Task: estimate the r2SCAN+rVV10 result for the monoclinic ScLaO3(001) surface in P21/m (film 19.2 angstroms in thickness).
Answer: E_surf 0.82 J/m²

Task: estimate the r²SCAN result for ScTi2N3 in Immm.
Answer: DOS within ~0.2 eV of EF 0.349 states/eV per atom

Q: What does PBEsol give for Ge substituting for Si (next to 2 Si) in Y3Si4 in Cmcm (1 in 16)?
A: The substitution energy E_sub is -0.04 eV.

Task: estimate the PBEsol result for CuGaTe2 in P3m1.
Answer: theoretical Eg 0.00 eV
Experimentally, CuGaTe2 (chalcopyrite, I-42d) has a band gap of 1.23 eV.

Task: estimate the r2SCAN+D3(BJ)-ATM result for Ga substituting for B in Sc2Rh5CuB2 in P4/mbm (1 in 8).
Answer: DOS within ~0.4 eV of EF 0.474 states/eV per atom

Task: estimate the r²SCAN result for a neutral O interstitial defect in orthorhombic AuRb4Br3 in Cmmm (cell size N_atoms = 32).
Answer: theoretical width of the largest electronic gap close to EF 1.976 eV and theoretical energy separation between the highest filled and lowest empty states 1.976 eV

Task: estimate the HSEsol result for Zr5Sb3 in P63/mcm.
Answer: DOS within ~0.4 eV of EF 0.699 states/eV per atom

Task: estimate the HSE06 result for half-Heusler IrZrAs in F-43m (remark: doubtful: it includes the strain energy of another functional's geometry).
Answer: ΔHf -1.17 eV per atom

Q: What does HSE06 give for Ge2N2S in Cmc21?
A: The average volume per atom is 15.8 Å3/atom.

Task: estimate the SevenNet-0 (machine-learned potential) result for a substitutional Nb impurity at the Cd site in wurtz-stannite CdAg2SiS4 (1/4 substitution).
Answer: substitution energy E_sub 0.28 eV

Task: estimate the PBEsol result for a neutral missing Cs atom in elpasolite LaNaCs2Cl6 (30-atom simulation cell, with respect to the elemental phases) (remark: doubtful: the cell's symmetry or starting geometry may have kept it from a lower structure).
Answer: defect formation energy 5.50 eV

Q: What does PBEsol give for monoclinic HgAgRbSe2 in C2/m?
A: The ΔHf is -0.49 eV per atom.

Task: estimate the r²SCAN result for the neutral Pt self-interstitial in rhombohedral Pt3Y8PSe4 in R-3m (cell size N_atoms = 32).
Answer: DOS within ~0.4 eV of EF 0.550 states/eV per atom

Q: What does PET-OMAD-S (machine-learned potential) give for InGaAlAsSb2 in P1?
A: The average volume per atom is 28.5 Å3/atom.

Q: What does PBEsol give for tetragonal PdRhLaSi2 in I-4m2?
A: The bulk modulus K is 134 GPa.

Task: estimate the r²SCAN result for In substituting for Au (14-fold site) in BaAu8Cu4 in C2/m (1 in 16).
Answer: substitution energy E_sub -0.13 eV

Q: What does r²SCAN give for the orthorhombic InBiS3(001) surface in Pnma (film 19.5 angstroms in thickness)?
A: The E_surf is 0.13 J/m².

Q: What does HSE06 give for Pb substituting for Sn in SnGe2Si5 in Amm2 (1 in 4) (remark: doubtful: it includes the strain energy of another functional's geometry)?
A: The substitution energy E_sub is 0.75 eV.

Q: What does HISS give for the tetragonal Y3Te2Se(110) surface in I4/mmm (film 11.8 angstroms in thickness)?
A: The DOS within ~0.2 eV of EF is 0.382 states/eV per atom.

Q: What does rVV10 give for the trigonal K3Cl2I(11-20) surface in P-3m1 (film 11.4 angstroms in thickness) (remark: doubtful: it includes the strain energy of another functional's geometry)?
A: The E_surf is 0.31 J/m².

Q: What does vdW-DF3-opt2 give for rhombohedral Ge9C in R3m?
A: The DOS within ~0.4 eV of EF is 0.094 states/eV per atom.

Q: What does revTPSS give for orthorhombic Sn7NbIr4 in Immm (dopants close together) (remark: doubtful: it includes the strain energy of another functional's geometry)?
A: The defect–defect interaction energy (negative if attractive) is 0.246 eV.

Task: estimate the HSE06 result for the trigonal Pt2YMgSi2(11-20) surface in P-3m1 (film 10.5 angstroms in thickness).
Answer: workfunction 4.26 eV

Task: estimate the HSE06 result for tetragonal VYO4 in I41/amd.
Answer: bulk modulus K 137 GPa
Experiment gives it a bulk modulus of 130 GPa (powder, high-pressure X-ray diffraction in nitrogen).